Calculated properties

Crystal & Space group & Case & Theory & Remark & Result & observed \\
\hline
Pb2VO2(SeO3)2Cl & P21 & - & r2SCAN+rVV10 & - & bulk modulus K 52 GPa & - \\
AuZn3 & Pm-3n, cubic & - & r2SCAN & - & net magnetization 0.00 μ_B/atom & - \\
BaZnO2 & P3121, trigonal & - & DD-RSH-CAM with spin-orbit coupling & - & computed bandgap energy 5.43 eV & - \\
Mo2Co21B6 & Fm-3m, cubic & - & r2SCAN & - & net magnetization 0.86 μ_B/atom & - \\
TiSn2O4 & P42/mbc, tetragonal & temperature: 300 & HSE06 & - & lattice thermal conductivity (LTC) along the highest-LTC direction, HSE06-BTE, 300 K 4.55 W/m-K; κL,avg (300 K, isotopically pure, BTE, HSE06) 2.49 W/m-K; HSE06-BTE ratio of four-phonon to total scattering for heat-conducting modes at T = 300 K 16.0 %; Λ50 at 300 K (phonon BTE, HSE06) 11.0 nm; aa component of the lattice thermal conductivity tensor at 300 K (phonon Boltzmann equation, DFT-HSE06) 1.42 W/m-K; b-axis lattice thermal conductivity at 300 K (HSE06, phonon BTE) 1.42 W/m-K & - \\
TiGaGe & Cmcm, orthorhombic & - & r2SCAN & - & ΔEf -0.45 eV per atom & - \\
Tc2N & P63/mmc, hexagonal & - & r2SCAN, intrinsic part, bands filled at 300 K & - & unconventional spin Hall conductivity (r²SCAN, spin polarisation along the spin flow) 86 ħ/e S/cm; spin Hall conductivity (r2SCAN) -43 ħ/e S/cm & - \\
ordered NiSn0.25Ge0.75 & Imm2, orthorhombic & - & r2SCAN & - & mass density 8.19 g/cm³; energy above the convex hull of competing phases 32 meV per atom; cohesive energy 4.41 eV per atom; electronic density of states at the Fermi level N(EF) 0.47 per eV per atom & - \\
Cu5(SeO3)4Cl2 & P21/c, monoclinic & - & r2SCAN+U & - & ΔEf -0.87 eV per atom & - \\
Mg2NiTa2O8 & C2/c & (31-1) surface & r2SCAN+U & - & surface energy γ 1.28 J m⁻² & - \\
InSn3 & I4/mmm, tetragonal & - & r2SCAN & - & intermediate-to-maximum principal plasma frequency ratio 1; solar-weighted absorptance of a planar surface 13 %; daylight transmittance at a film thickness of 10 nm 9 %; −Re(ε)/Im(ε) at a wavelength of 633 nm 1.02; R(633 nm) 81 %; ΔR between polarizations at 633 nm 7 points & - \\
In6S7 & P21/m, monoclinic & - & HSE06 & - & computed smallest valence-to-conduction band separation at the same k-point 0.69 eV & band gap = 0.64 eV (single crystal, electrical conductivity and Hall coefficient against temperature) \\
Pt3Te2 & R32 & (10-11) surface & r2SCAN & - & workfunction 4.54 eV & - \\
Fe2Al9 & P21/c, monoclinic & - & HSE06, intrinsic part, bands filled at 300 K & without its moments & spin Hall conductivity (HSE06) 43 ħ/e S/cm; HSE06 intrinsic SHC for a spin current polarized along its flow direction 84 ħ/e S/cm & - \\
MgRhP & P21/c, monoclinic & - & r2SCAN+rVV10 & - & ΔEf -0.77 eV per atom & - \\
BiInS3 & Pnma, orthorhombic & temperature: 600, bands: hse06, carriers: electrons, doping: 19 & strained cells' levels (r2SCAN, without spin-orbit coupling) & - & deformation potential Ξ of the conduction band 2.0 eV & - \\
Na2Ge(OH)6 & P-3, trigonal & - & r2SCAN & - & net magnetization 0.00 μ_B/atom & - \\
Heusler Cu2ZrAl & Fm-3m & - & PBEsol & - & bulk modulus K 143 GPa & - \\
Cd3BeTe4 & I-42m, tetragonal & - & r2SCAN+rVV10 & - & mass density 5.73 g/cm³; energy above the convex hull of competing phases 15 meV per atom; cohesive energy 2.72 eV per atom & - \\
YGaTeO6 & P-31c & temperature: 300, mass of: Y, mass: 23.0 & Boltzmann equation in r2SCAN, with Y's mass set to 23 & - & off-diagonal share of the phonon thermal conductivity at 300 K from r2SCAN Boltzmann transport with one atomic species assigned a different mass 4.39 %; r2SCAN BTE 4ph share of heat-carrying phonon scattering at T = 300 K with mass substitution on one element 2.1 %; mean free path above which phonons carry half of the heat at 300 K (Boltzmann transport equation, r²SCAN, altered mass for one element) 59.6 nm; κph,a (300 K, r2SCAN BTE, modified mass for one atomic species) 13.78 W/m-K; b-direction κph at 300 K from the Peierls–Boltzmann equation at the r²SCAN level, with one element assigned a different atomic mass 13.78 W/m-K; lattice thermal conductivity along the c axis at 300 K (BTE, r2SCAN, one element's mass modified) 9.69 W/m-K & - \\
CaMgSiO4 olivine & - & temperature: 300 & PBEsol & - & maximum directional κ_lat at T = 300 K from the phonon BTE with PBEsol force constants 7.45 W/m-K; directionally averaged isotopically pure lattice thermal conductivity κ_lat at 300 K from the Boltzmann transport equation with the PBEsol functional 6.61 W/m-K; proportion of heat-carrying phonon scattering caused by 4-phonon interactions at 300 K (Peierls-Boltzmann equation, DFT-PBEsol) 5.0 %; mean free path at which the normalised cumulative κph reaches 0.5 at 300 K in PBEsol BTE calculations 25.3 nm; κ_lat (a axis, 300 K, PBEsol BTE) 4.78 W/m-K; b-axis lattice thermal conductivity κ_lat at 300 K (PBEsol, phonon BTE) 7.45 W/m-K & thermal conductivity = 3.19 W/(m K) (monticellite, 298 K) \\
La4ON2 & I4/mmm, tetragonal & spin-orbit: if heavy & r2SCAN & - & electrical resistivity of a square nanowire 8 nm wide at 300 K (r2SCAN, with any SOC correction) 52.9 μΩ-cm & - \\
TaTc(100) surface & Pm-3m, cubic & - & r2SCAN & - & surface energy γ 3.39 J m⁻² & - \\
BaCaSn & Pnma, orthorhombic & - & AMSET without the carriers' screening of phonons (r2SCAN's bands fitted to HSE06's, with spin-orbit coupling) & - & POP share of the total electron scattering rate at 600 K (pure crystal) 95 %; AMSET peak σS² along the most favourable axis divided by σS² along the least favourable axis at equal n-type doping and 600 K 5.0; maximum n-type power factor along the best axis at 600 K (AMSET) 13.5 μW/(cm K²); σ (AMSET, ne = 10¹⁹ cm⁻³, T = 600 K) 73 S/cm; μe (n = 10¹⁹ cm⁻³, 600 K, AMSET) 46 cm2/V·s & - \\